formula & symmetry & system & experiment & theory & remark & result \\
\hline
CrB-type VB & Cmcm & -3% uniaxial strain along [010] & unstrained VB (Cmcm): volume 9.16 Å³/atom (295 K, diffraction) & DFT (PBEsol) & - & volume 8.7 Å³/atom \\
LaCu2AsP & Cmmm & - & - & DFT (PBEsol) & - & energy of formation -0.74 eV/atom \\
Sn2MnTe4 & R-3m & - & - & vdW-DF-cx & - & net moment 0.53 μB/atom \\
Mn3Zn11 & Immm & -3% biaxial strain in the (001) plane & - & optPBE-vdW & - & net moment 0.54 μB/atom \\
AgSc2AlO5 & No. 156 & - & - & rev-vdW-DF2 & - & hole mass (harmonic mean over directions) 1.514 m_e; median energy of the optical transitions 6.285 eV \\
CoAg & No. 11 & - & - & HISS & doubtful: it relaxed to a cell whose proportions differ from the given one's by over 8%; without LO-TO splitting & top optical phonon 214 cm-1 \\
Nb7Ge & No. 139 & +3% [110] uniaxial strain, lateral dimensions fixed & - & DFT (r2SCAN) & - & density of states within about 0.2 eV of the Fermi level 1.143 states/eV per atom; energy relative to the unstrained cell 10.32 meV/atom; uniaxial stress, positive in tension 6.375 GPa \\
fluorite-type silicon(IV) oxide & - & - & SiO2 (amorphous, quartz glass): static permittivity 3.8 & DFT (PBEsol) & - & static permittivity 35.1 \\
La4PSe3 & No. 139 & +2.25% isotropic strain within the (001) plane & - & DFT (r2SCAN) & - & density of states within about 0.2 eV of the Fermi level 0.516 states/eV per atom; energy relative to the unstrained cell 16.19 meV/atom; mean in-plane stress, positive in tension 3.787 GPa \\
orthorhombic MgSiN2 & Pna21 & - & band gap 5.6 eV (X-ray emission and absorption) & MN15 & - & computed band gap 7.28 eV \\
Co6Pt2FeNi & Amm2 & - & - & PET-OMat-S (machine-learned potential) & - & energy of formation 0.01 eV/atom \\
Ni8Sb2P & No. 12 & - & - & hybrid DFT (HSE06) & - & computed band gap 0.00 eV \\
Au2SO3 & No. 14 & - & - & DFT (PBEsol) & - & computed smallest direct gap 1.462 eV \\
CsSnBiBr6 & No. 149 & - & - & TM & - & mean electron mass 0.66 m_e \\
MgBe3Se4 & No. 215 & +3% isotropic strain within the (001) plane & - & hybrid DFT (HSE06) & - & mean electron mass 0.43 m_e \\
ScInSi2O7 & No. 74 & -2% isotropic strain within the (001) plane & - & PET-MAD-S 1.6 (machine-learned potential) & - & volume 9.1 Å³/atom \\